DFT results

When ReCl<sub>5</sub> (C2/c) is calculated with a test of r²SCAN+rVV10's magnetic order (no splitting calculated), the average altermagnetic splitting ⟨ΔE⟩ from HSE06 is 0.000 eV.

When AgBiO<sub>2</sub> (C2/m) is calculated with r2SCAN meta-GGA, the theoretical density is 7.85 g/cc, the signed distance to the hull of all other phases (positive above) is 51 meV/atom and the cohesive energy (E<sub>coh</sub>) is 3.52 eV/atom.

When CrNb<sub>2</sub>O<sub>6</sub> (Cmmm) is calculated with r²SCAN+U, the ΔH<sub>f</sub> is -2.7 eV/atom.

When Fe(OH)<sub>2</sub>F (Cc) is calculated with r2SCAN meta-GGA, the maximum local moment m<sub>max</sub> is 3.88 Bohr magnetons, the magnetisation μ<sub>0M</sub> is 0.00 T and the energetic preference for ferromagnetism over the lowest-lying alternative ordering is -225 meV per magnetic atom.

We ran r2SCAN meta-GGA on Ca(ClO<sub>4</sub>)<sub>2</sub> (C2/m) and found that its cell volume per atom is 15 Å^3/atom. As measured, Ca(ClO4)2 (Pbca) has a volume of 13.46 Å³/atom (295 K, diffraction).

We ran HSE06 hybrid DFT on CsPb<sub>2</sub>ReO<sub>6</sub> (P2<sub>1</sub>/m) and found that its calculated band gap is 2.6 eV.

When SrB2O3F2 (P21) is calculated with DFT (PBE), the theoretical density is 3.93 g/cc, the signed distance to the hull of all other phases (positive above) is 17 meV/atom and the cohesive energy (E<sub>coh</sub>) is 6.16 eV/atom.

When TlYS<sub>2</sub> (R-3m) is calculated with HSE06 hybrid DFT, the calculated lowest direct bandgap is 3.25 eV.

We ran DFT (PBE) on ErFe2Si2 (I4/mmm) and found that its ΔH<sub>f</sub> is -0.7 eV/atom.

We ran r2SCAN meta-GGA on La<sub>2</sub>CuGaO<sub>6</sub> (P2<sub>1</sub>/c) and found that its calculated band gap is 0.7 eV.

We ran PET-OMat, by classical dynamics at 300 K on LaCeNp2O6 (Pm) (temperature: 1600) and found that its linear expansion coefficient α at 300 K from uMLIP molecular dynamics is 29.1 ×10⁻⁶ K⁻¹.

We ran r²SCAN+rVV10 on Li<sub>2</sub>BaEuSb<sub>2</sub> (P-3m1) (remark: the magnetic order is undecided) and found that its maximum local moment m<sub>max</sub> is 6.90 Bohr magnetons, its magnetisation μ<sub>0M</sub> is 0.48 T, its spin polarization ratio at the Fermi energy (absolute value) is 100 % and its energetic preference for ferromagnetism over the lowest-lying alternative ordering is 3 meV per magnetic atom.